Computed values

formula & space group & theory & result & experiment \\
\hline
MgCl2·H2O & Pnma & r2SCAN+rVV10 & density ρ 2.10 g/cc; signed distance to the hull of all other phases (positive above) -7 meV per atom; cohesive energy (E$_{coh}$) 3.69 eV/atom & - \\
L21 AlCo$_{2}$Hf & - & r2SCAN meta-GGA & calculated electronic band gap 0.00 eV & - \\
Ni3AlO6 & P-3m1 & r2SCANh & density ρ 5.11 g/cc; signed distance to the hull of all other phases (positive above) 82 meV per atom & - \\
orthorhombic Ir$_{2}$Si & Pnma & DFT-LDA & ΔE$_{f}$ -0.51 eV/atom & - \\
orthorhombic Te$_{5}$Zr & Cmcm & vdW-DF3-opt2 & calculated electronic band gap 0.00 eV & band gap 0.01 eV (orthorhombic Cmcm, single crystal, 2 K, magneto-optical transmission) \\
ThFeAl4 & Pmma & r2SCAN, from the Fermi surface & average Drude plasma frequency 1.80 eV & - \\
trigonal Al$_{2}$O$_{6}$W & P-31m & r2SCAN meta-GGA & magnetic moment per atom 0.00 Bohr magnetons per atom & - \\
orthorhombic BaO$_{6}$Te$_{2}$ & Cmcm & r2SCAN meta-GGA & volume per atom 14.7 Å3/atom & - \\
orthorhombic Dy$_{2}$Ge$_{4}$Ta$_{3}$(011) surface & Pnma & r2SCAN meta-GGA & workfunction 3.68 eV & - \\
orthorhombic CaCr$_{2}$Mg$_{28}$O$_{32}$Sn & Fmm2 & HSE06 hybrid DFT & density ρ 3.84 g/cc; signed distance to the hull of all other phases (positive above) 133 meV per atom & - \\
orthorhombic S$_{3}$SnSr & Pnma & G0W0 with spin-orbit coupling & calculated electronic band gap 1.83 eV & - \\
trigonal Ge$_{3}$Se$_{2}$Te(10-13) surface & P3m1 & r2SCAN meta-GGA & surface energy 0.21 J m-2 & - \\